Formula & Space group & Case & measured & Method & Remark & Result \\
\hline
AgH2N & I-4 & - & - & DFT-r2SCAN & doubtful: it includes the strain energy of another functional's geometry & ΔH_f 0.15 eV atom⁻¹ \\
TaCu & P-6m2 & - & - & EAM (force field) & without LO-TO splitting & highest optical phonon frequency at Γ 238 cm-1 \\
Pd4Se & P-42_1c & - & band gap 0 eV (a metal, no gap) & DFT-r2SCAN & - & computed band gap 0.00 eV \\
YScInN3 & Imm2 & - & - & SevenNet-0 (machine-learned potential) & - & atomic volume 13.2 A^3/atom \\
Mn3PtN & R-3m & +3% (10-10) biaxial strain & unstrained Mn3PtN (Pm-3m): volume 12.53 Å³/atom (diffraction) & PET-OMat-S (machine-learned potential) & - & atomic volume 13.0 A^3/atom \\
B2 NiAl & Pm-3m & -1.5% biaxial strain in the (001) plane & unstrained NiAl (Pm-3m): volume 11.96 Å³/atom (diffraction) & MACE-MPA-0 (machine-learned potential) & - & atomic volume 11.9 A^3/atom \\
GaAlO3 & R32 & +1.5% biaxial (0001) strain at constant perpendicular cell length & - & DFT-PBEsol & - & average nearest-neighbor distance 1.918 Å; shortest Al–neighbor distance in the first coordination shell 1.894 Å; maximum first-shell Al–neighbour separation r_max 2.000 Å \\
Sn2PbSi5 & Cm & - & - & GFN1-xTB (tight binding) & - & atomic volume 25.8 A^3/atom \\
K2S (potassium sulfide) & Pnma & constrained to the Rb2S lattice & - & HSE06@PBE & - & computed smallest direct gap 2.989 eV \\
SnGeTe2 & Cm & - & - & PW91 & - & ΔH_f -0.18 eV atom⁻¹ \\
Ni & Fm-3m & -0.75% biaxial strain in the (111) plane & unstrained Ni (Fm-3m): volume 10.94 Å³/atom (293 K, diffraction) & MACE-MPA-0 (machine-learned potential) & - & atomic volume 10.8 A^3/atom \\
In3GaAs4 & R3m & +1.6% biaxial strain in the (0001) plane & - & MACE-MPA-0 (machine-learned potential) & - & minimum optical phonon frequency ω_min at the Γ point (imaginary modes negative) 36.94 cm-1 \\